## Sn₄Se₃Te (R3̄m, rhombohedral)
GGA-PBE results
remark: doubtful: it includes the strain energy of another functional's geometry
formation energy per atom: -0.4 eV per atom

## 6H-ZnS (P63mc), started as P63mc (form 2)
GGA-PBEsol results
C33: 169.0 GPa
C44: 31.63 GPa
energy difference ΔE with respect to the wurtzite phase: -0.21 meV/atom

## ZnPtSi (F4̄3m, cubic)
r²SCAN results
average volume per atom: 16 Å³/atom

## Zn₈TiZr₃ (R3m, rhombohedral), uniaxially strained by +0.75% along [0001]
r²SCAN results
unit cell dimension a: 5.137 angstrom
lattice constant c: 25.42 angstrom
mass density: 7.241 g/cm3
mean nearest-neighbour (NN) spacing: 2.710 angstrom
minimum first-shell coordination distance d_min of Zr: 2.971 angstrom
longest Zr bond length in the first coordination shell: 3.211 angstrom

## CoPdCaAs₂ (I4̄m2, tetragonal)
GGA-PBE results
average volume per atom: 18 Å³/atom

## Hf₆C₅ (C2/m, monoclinic)
DFT-LDA results
D(E) averaged from about 0.4 eV below to about 0.4 eV above E_F: 0.226 states/eV per atom

## PbMn₆Ge (P6̄m2, hexagonal)
optB86b-vdW results
theoretical energy band gap: 0.0 eV

## 4H-SiC (P6₃mc, hexagonal), external pressure of 3 GPa
GGA-PBE results
average volume per atom: 10 Å³/atom
experiment: SiC (R3m) at ambient pressure: volume = 10.36 Å³/atom (diffraction)

## Zn₃MgO₄ (Amm2, orthorhombic), -2.4% [010] uniaxial strain, lateral dimensions fixed
PET-OMat-S (machine-learned potential) results
total energy per atom referenced to zero strain: 4.492 meV/atom
uniaxial stress σ (positive in tension): -4.893 GPa

## α-SnO, +3% equibiaxial strain in (001), other strain components zero
PBE+D3(BJ) results
remark: without LO-TO splitting
highest phonon wavenumber at q = 0 (without LO–TO splitting): 396 cm^-1

## rocksalt CsF
MACE-MPA-0+D3(BJ) (machine-learned potential) results
bulk modulus K: 24 GPa
experiment: bulk modulus = 23.89 GPa (NaCl structure, 298 K, from single-crystal elastic constants)

## In5As4Sb (I-4m2), +0.75% shear strain between [100] and [001]
r²SCAN+D3(BJ) results
theoretical energy band gap: 0.0 eV

## FeI₂, two-dimensional (2D) nanosheet, -2.4% equibiaxial in-plane strain
HSE03 results
theoretical energy band gap: 0.0 eV

## SiGe₃O₈ (Immm, orthorhombic), ε_biax = -2% in the (001) plane
GGA-PBE results
longest O bond length in the first coordination shell: 1.962 angstrom
out-of-plane strain ε_⊥ for the (001) orientation: 0.601 %

## TiNb₂HfO₈ (Cmm2, orthorhombic), ε_biax = +1.5% in the (010) plane
LAK results
theoretical energy band gap: 0.0 eV

## GaInSb₂ (Pmn2₁, orthorhombic)
DFT-LDA results
average volume per atom: 30 Å³/atom

## WSSe (P3̄m1, trigonal)
PET-MAD-S 1.6+D3(BJ) (machine-learned potential) results
remark: without LO-TO splitting
highest phonon wavenumber at q = 0 (without LO–TO splitting): 417 cm^-1
experiment: WSSe (P3m1): highest zone-centre phonon = 422 cm⁻¹ (film, 1 layer, 10 K, Raman)

## Sn₂SiGe₃ (Imm2, orthorhombic), ε_biax = +0.5% in the (001) plane
GGA-PBEsol results
theoretical energy band gap: 0.0 eV

## SiGe (Ama2, orthorhombic), uniaxially strained by -0.8% along [100]
DFT-LDA results
average volume per atom: 21 Å³/atom

## wurtzite GaN (P63mc), +0.5% uniaxial strain along [11-20]
vdW-DF-cx results
remark: without LO-TO splitting
highest phonon wavenumber at q = 0 (without LO–TO splitting): 659 cm^-1
experiment: unstrained GaN (P63mc): highest zone-centre phonon = 692 cm⁻¹ (300 K, inelastic x-ray scattering)

## CoRuSi₄ (R3̄m, rhombohedral)
GGA-PBEsol results
D(E) averaged from about 0.2 eV below to about 0.2 eV above E_F: 0.357 states/eV per atom

## SnTiS₃Se (P3m1, trigonal)
rVV10 results
C44: 7.76 GPa

## AcN (P63mc), +1.5% biaxial strain in the (0001) plane, other dimensions held
r²SCAN results
mean nearest-neighbour (NN) spacing: 2.565 angstrom
minimum first-shell coordination distance d_min of N: 2.565 angstrom
longest N bond length in the first coordination shell: 2.576 angstrom

## MoWSe₄ (P6̄m2, hexagonal), ε_biax = -2% in the (0001) plane
rev-vdW-DF2 results
unit cell dimension a: 3.236 angstrom
lattice constant c: 13.18 angstrom
mass density: 8.273 g/cm3
mean nearest-neighbour (NN) spacing: 2.531 angstrom
minimum first-shell coordination distance d_min of Mo: 2.527 angstrom
longest Mo bond length in the first coordination shell: 2.527 angstrom

## MgTiO3 (R-3), on the lattice of MnTiO3
GGA-PBE results
mean nearest-neighbour (NN) spacing: 1.929 angstrom
avg. NN distance at the Mg site (6 neighbors): 2.161 angstrom

## TaScO₄ (Pnc2, orthorhombic)
r²SCAN results
average volume per atom: 12 Å³/atom

## ZrPtS4 (P2/m), +1.2% uniaxial strain along [010]
PBE+D3(BJ) results
longest S bond length in the first coordination shell: 2.561 angstrom
strain averaged over the two transverse directions: -0.377 %

## Hf₄CN₃ (R3̄m, rhombohedral), uniaxially strained by +3% along [0001]
GGA-PBEsol results
unit cell dimension a: 3.175 angstrom
lattice constant c: 32.22 angstrom
mass density: 13.60 g/cm3
mean nearest-neighbour (NN) spacing: 2.259 angstrom
minimum first-shell coordination distance d_min of N: 2.258 angstrom
longest N bond length in the first coordination shell: 2.312 angstrom

## Pb2Si3C4Ge (P3m1), +0.75% biaxial strain in the (0001) plane
rev-vdW-DF2 results
out-of-plane strain ε_⊥ for the (0001) orientation: -0.060 %

## SbVSe₄ (P6̄m2, hexagonal)
PBE+D3(BJ) results
average volume per atom: 22 Å³/atom

## GeSe, two-dimensional (2D) nanosheet, -1% in-plane uniaxial strain perpendicular to the shortest lattice vector
r²SCAN results
ionization energy: 4.3 eV

## HgSrPCl (Pmm2, orthorhombic)
r²SCAN+D3(BJ)-ATM results
theoretical minimum vertical band gap: 1.111 eV